Simulation summary

We ran DFT (PBE) on TaZrCN (P3m1) (-1.2% uniaxial strain along [1-100]) and found that its density of states N(E) averaged over approximately E$_{F}$ ± 0.2 eV is 0.725 states/eV per atom, its Fermi velocity averaged over the Fermi surface is 2.949 10⁵ m/s, its strain energy E$_{s}$ is 2.092 meV/atom and its uniaxial stress (tension positive) is -4.849 GPa. We ran r2SCAN meta-GGA on NiAs-type molybdenum mononitride and found that its density of states N(E) averaged over approximately E$_{F}$ ± 0.2 eV is 0.836 states/eV per atom, its Hill-averaged shear modulus G$_{H}$ is 134.3 GPa, its E$_{Hill}$ is 358.3 GPa, its elastic stiffness constant C$_{11}$ is 584.7 GPa, its elastic stiffness constant C$_{12}$ is 249.7 GPa and its elastic stiffness constant C$_{13}$ is 242.8 GPa. Experiment gives MoN (P63mc) a shear modulus of 190 GPa (ultrasonic sound velocities).